Calculated properties

Crystal, Symmetry, Case, expt., Method, Remark, Result
F₄K₂Mg, "I4/mmm, no. 139", -, -, vdW-DF-cx, -, mean atomic volume 15.4 A^3/atom
GeSiTaTi, "Cm, no. 8", +5.4% shear strain between [001] and [010], -, DFT-LDA, -, calculated band-gap energy 0.00 eV
tetragonal CsO2, I4/mmm, at 2 GPa, "CsO2 (I4/mmm) at ambient pressure: highest zone-centre phonon 1136 cm⁻¹ (single crystal, Raman)", MACE-MPA-0 (machine-learned potential), without LO-TO splitting, highest optical phonon frequency at Γ 1194 cm-1
PtSe2, -, sheet, -, PBEsol+SOC, -, ionisation energy 5.52 eV
GeMgO₃, "R32, no. 155", -, "GeMgO3 (ilmenite, R-3): density 4.97 g/cm³", r2SCAN meta-GGA, -, lattice parameter along the a axis 4.991 Å; c 13.35 Å; mass density 5.013 g/cm³; nearest-neighbor distance averaged over all atoms 1.927 Å; shortest Mg–neighbor distance in the first coordination shell 1.973 Å; maximum first-shell bond length around magnesium 2.170 Å
GeN₄Si₂, "R3m, no. 160", at 2.5 GPa, -, CHGNet 0.3.0 (machine-learned potential), -, mean atomic volume 9.0 A^3/atom
ordered Ge₀.₇₅Si₀.₂₅, "C2/m, no. 12", +1.6% biaxial strain in the (100) plane, -, PET-OMAD-S (machine-learned potential), -, strain energy per atom 5.394 meV per atom; average in-plane stress (tensile positive) 2.393 GPa
phenacite-type Ge₃N₄, -, -, a = 8.032 Å (powder diffraction); Ge3N4 (phase not stated): density 5.25 g/cm³ (300 K), DFT-LDA, -, lattice parameter along the a axis 8.001 Å; c 3.064 Å; mass density 5.356 g/cm³; nearest-neighbor distance averaged over all atoms 1.825 Å
CrMnO₄, "Cmmm, no. 65", -, -, LAK, -, calculated band-gap energy 0.00 eV
NaCoTi3O8, Cm, -, -, r2SCAN meta-GGA, -, maximum local spin moment 2.920 μB
Ga2Al3As4Sb, R3m, -, -, PET-OMat-S (machine-learned potential), -, wavenumber of the lowest-lying optical phonon at the Brillouin zone centre (negative if imaginary) 40.95 cm-1
ordered Ga₀.₅Al₀.₅As, "P3m1, no. 156", +1.5% biaxial strain in the (0001) plane, -, PET-OMAD-S+D3(BJ) (machine-learned potential), -, strain energy per atom 4.757 meV per atom; average in-plane stress (tensile positive) 2.268 GPa